Simulation summary

- rhombohedral Al4C3 (R-3m): r²SCAN+D4 volume 11.4 Å³/atom [measured: volume 11.42 Å³/atom (diffraction)]
- ScInO3 (R-3): HSE06 hybrid DFT calculated band gap 4.92 eV
- Mg2AgGa3 (Pmm2): r2SCAN meta-GGA formation energy -0.12 eV/atom
- Mg₂HgSe₃ (I4̄m2): r²SCAN+rVV10 binding energy of a hydrogen-like donor 21.6 meV, orbital radius of a hydrogen-like donor 31.6 Å, static permittivity that screens a point charge 10.7
- La2ZrS5 (Pnma): r2SCAN meta-GGA density 4.95 g/cm³, energy above competing phases -52 meV/atom, cohesive energy 5.84 eV/atom [measured: density 5.05 g/cm³]
- TmCu2Ge2 (I4/mmm), (116) surface: r2SCAN meta-GGA work function 4.15 eV
- double perovskite Sr₂CaTeO₆: HSE06 hybrid DFT calculated least direct gap 5.57 eV
- Ac2Ir (Pnma): r2SCAN meta-GGA volume 38.4 Å³/atom
- RbCu₂I₃ (Pnma): r²SCAN+rVV10 magnetic moment 0.00 μB/atom
- BiCuTe₂ (P3m1): r²SCANh calculated band gap 1.14 eV
- LaNiAg(210) slab (Pnma), no spin: r2SCAN meta-GGA surface energy 0.91 J/m2
- CaMgGeO₄ (Pnma): an estimate of Ce³⁺'s light (r²SCAN+U ΔSCF and a learned potential's force constants) estimated Stokes shift of Ce³⁺ 0.42 eV, estimated width of each of Ce³⁺'s two emission bands at 300 K 275 meV